Calculated properties

Task: estimate the PET-MAD-S 1.6 (machine-learned potential) result for Mo2Re2SSe7 in P3m1 (remark: doubtful: it includes the strain energy of another functional's geometry).
Answer: ΔHf -0.46 eV atom⁻¹

Q: What does PBE give for TiNbC2 in P4/mmm?
A: The ΔHf is -0.79 eV atom⁻¹.

Q: What does PBE+D3 give for In3Al3N4As2 in P3m1 (remark: doubtful: it includes the strain energy of another functional's geometry)?
A: The ΔHf is -0.51 eV atom⁻¹.

Q: What does LDA give for ZrNbTa2Si4 in Pmmm (remark: doubtful: it includes the strain energy of another functional's geometry)?
A: The ΔHf is -0.38 eV atom⁻¹.

Q: What does PBE give for Au2AgBi in P-6m2 (remark: doubtful: it includes the strain energy of another functional's geometry)?
A: The ΔHf is 0.06 eV atom⁻¹.

Q: What does PET-OMat-S (machine-learned potential) give for LiPSe2 in Cc?
A: The ΔHf is -0.52 eV atom⁻¹.

Q: What does LDA give for CsPbI3 in Pnma?
A: The ΔHf is -1.34 eV atom⁻¹.
When it is measured, the formation enthalpy is -538.9 kJ/mol (solution calorimetry in DMSO).

Task: estimate the PBEsol result for ScCdSi in P-6m2.
Answer: ΔHf -0.35 eV atom⁻¹